Calculations on Ca2W2N5 (C2/m) with MS-PBEl yield a calculated band-gap energy of 0.00 eV.
With DFT-PBEsol, we obtain for CsRbPdC$_2$ (P3m1) an electron effective mass m* of 0.49 m₀.
With CAM-B3LYP, we obtain for hexagonal Al$_4$SiC$_4$ (biaxially strained by -2% in the (0001) plane) a calculated band-gap energy of 5.12 eV. As measured, unstrained Al4SiC4 (hexagonal wurtzite-type Al4SiC4, P63mc) has a band gap of 2.5 eV (phase modulated spectroscopic ellipsometry).
Calculations on PbZn$_2$O$_3$ (Immm) (under 10 GPa pressure) with DFT-HSE06 yield a calculated smallest valence-to-conduction band gap at the same k-point of 2.858 eV.